DFT results

BLYP, Reuss's bound, as under hydrostatic pressure predicts that calcite calcium carbonate (R-3c) has a compression modulus of 68 GPa. Experiment gives CaCO3 (R-3c) a bulk modulus of 73 GPa (calcite, 298 K, adiabatic, polycrystalline average).
vdW-DF3-opt2 predicts that GdPd (Cmcm) has a formation energy per atom of -0.89 eV/atom. In experiments on GdPd (Cmcm), the formation enthalpy is -165 kJ/mol (by direct synthesis calorimetry).
BEEF-vdW predicts that ZrSnS3 (Pnma) has a computed Eg^dir of 1.19 eV. Experimentally, it has a band gap of 1.16 eV (powder, optical measurement).
B3LYP predicts that rocksalt europium selenide has a net spin moment of 3.50 Bohr magnetons per atom. Experimentally, it has a saturation moment per atom of 3.35 μB (powder, saturation magnetization extrapolated to 0 K).
PBE gives FeB-type TiSi (Pnma) a lattice parameter a of 6.536 angstrom, a cell parameter along the b axis of 3.645 angstrom and a lattice parameter c of 5.010 angstrom. Experimentally, TiSi (Pnma) has a = 6.55, b = 3.64, c = 4.99 Å (published cell of synthetic TiSi, on the paper's own axes).
B3LYP predicts that TiS3 (titanium trisulfide) (P21/m) (remark: it relaxed far from the starting structure; without LO-TO splitting) has an ω_max(Γ) of 572 cm^-1. In experiments on TiS3 (P21/m), the highest zone-centre phonon is 559 cm⁻¹ (Ag diatomic S-S stretch, Raman).
optB88-vdW gives tetragonal zircon BVO (I41/amd) a compression modulus of 118 GPa. Experimentally, BiVO4 (C2/c) has a bulk modulus of 150 GPa.
G0W0 and the Wannier-Mott model, for the lowest exciton, which may be dark or indirect predicts that hexagonal sodium antimonide (structure from r2SCAN with the rVV10 vdW correction) (remark: with the binding by the Wannier–Mott model) has a computed optical energy gap of 1.47 eV. When it is measured, the band gap is 1.1 eV (hexagonal, Na3As type, n-type).
r2SCAN gives TaNi3 (P21/m) a Ni spin moment of 0.00 μB.
B3LYP gives Tl2Ba2CaCu2O8 (I4/mmm) a computed Eg of 1.43 eV.
HSEsol gives ErAu2 (I4/mmm) a lattice parameter a of 3.644 angstrom and a lattice parameter c of 8.870 angstrom. In the lab, it shows a = 3.665, c = 8.932 Å (CaC2 type).
r²SCAN+rVV10, corrected for spin-orbit coupling predicts that OsSe2 (Pa-3) has a formation energy per atom of -0.28 eV/atom. As measured, OsSe2 (Pa-3) has a formation enthalpy of -120.1 kJ/mol (cubic, 298 K).
r2SCAN gives Ag6Mo10O33 (P-1) (r2SCAN-D4 optimized structure) an electronic contribution to the dielectric constant of 5.10.
PBE gives CuH (P63mc) a compression modulus of 110 GPa. In the lab, it shows a bulk modulus of 72 GPa (wurtzite, powder, equation of state from earlier experiment).
PBE+D3 gives NaCeP2Se6 (P21/c) a formation energy per atom of -0.75 eV/atom.
SCAN gives zinc-blende GaAs (F-43m) a lattice parameter a of 5.661 angstrom. Experimentally, it has a = 5.653 Å (zincblende, table headed low temperature).